Simulation summary

Measurements on Ba0.5Sr0.5TiO3 (alloy, Pm-3m) find a smallest direct gap of 3.96 eV (film, optical transmittance). PBE0 gives cubic ordered Ba0.5Sr0.5TiO3 in Fm-3m, No. 225 (+4.5% equibiaxial strain in (001)) a calculated direct band gap of 3.680 eV.
HSE06@PBE predicts that monoclinic ordered Sn0.5Si0.5O2 in C2, No. 5 (+1.5% equibiaxial strain in (100)) has a calculated direct band gap of 4.063 eV.
HSE06 gives a sheet of GaS a calculated direct band gap of 3.964 eV.
When GaP0.8As0.2 (alloy, F-43m) is measured, the smallest direct gap is 2.44 eV (polycrystal, 1e+17 carriers per cm³, 300 K, electroreflectance). LDA predicts that Ga5P4As in R3m has a calculated direct band gap of 1.293 eV.
PBE gives tetragonal ordered ZnS0.25Se0.5Te0.25 in I-4, No. 82 (uniaxial [100] strain of +2.25%, laterally clamped) a calculated direct band gap of 1.048 eV.
PBE predicts that rhombohedral ordered MgGe0.5Si0.5O3 in R3, No. 146 has a calculated direct band gap of 4.813 eV.
Measurements on SiC (3C, F-43m) at ambient pressure find a smallest direct gap of 6.0 eV (298 K). r2SCAN gives 4H-silicon carbide in P63mc, No. 186 (under an applied pressure of 5 GPa) a calculated direct band gap of 3.805 eV.
PBEsol predicts that tetragonal ordered Sc0.5Al0.5N in P4/mmm, No. 123 has a calculated direct band gap of 0.603 eV.
PBE predicts that trigonal aluminum antimonate in P3121, No. 152 (-3% equibiaxial strain in (0001)) has a calculated direct band gap of 2.740 eV.
PBEsol gives rhombohedral BAlAsBi in R3m, No. 160 (using the BAlAsSb cell parameters) a calculated direct band gap of 0.523 eV.
LAK gives YGaAlN3 in Cm a calculated direct band gap of 3.221 eV.
PBE0@PBE predicts that monoclinic SnPtS4 in C2/m, No. 12 (-1% equibiaxial strain in (100)) has a calculated direct band gap of 2.668 eV.
HSE06 predicts that orthorhombic ordered Si0.5Ge0.5O2 in Cmmm, No. 65 (using the TiGeO4 cell parameters) has a calculated direct band gap of 2.894 eV.
r2SCAN predicts that a free-standing 2D crystal of BiSbI6 (uniaxially strained by +1% along a shortest lattice vector) has a calculated direct band gap of 2.666 eV.
PBE gives orthorhombic ordered Mg0.75Cd0.25S0.75Se0.25 in Amm2, No. 38 a calculated direct band gap of 1.927 eV.
PBE+D3(BJ) predicts that orthorhombic BAlAs2 in Pmn21, No. 31 has a calculated direct band gap of 0.583 eV.
PBEsol predicts that tetragonal K2Zn6O7 in P42/mnm, No. 136 (-2.4% (001) biaxial strain, out-of-plane dimension fixed) has a calculated direct band gap of 0.888 eV.
PBEsol predicts that alumotantite (aluminum tantalate) (ε_[010] = -1%, uniaxial) has a calculated direct band gap of 3.410 eV.
PBE gives orthorhombic Cs4HFBr2 in Cmmm, No. 65 (-3.6% (010) biaxial strain, out-of-plane dimension fixed) a calculated direct band gap of 3.607 eV.
PBE gives rhombohedral scandium fluoride in R-3c, No. 167 (using the InF3 cell parameters) a calculated direct band gap of 6.177 eV.
r2SCAN+D4 gives orthorhombic K5RbS6 in Amm2, No. 38 (-4.5% (100) biaxial strain, out-of-plane dimension fixed) a calculated direct band gap of 1.995 eV.
PBE predicts that a free-standing 2D crystal of ordered W0.5Mo0.5Se2 (using the WMoS4 cell parameters) has a calculated direct band gap of 1.412 eV.
PBE0@PBE gives rhombohedral K2CdSe2O6 in R-3m, No. 166 a calculated direct band gap of 6.424 eV.
PW91 gives a free-standing 2D crystal of SnSb2Te4 (ε_biax = +2.4% in plane) a calculated direct band gap of 0.829 eV.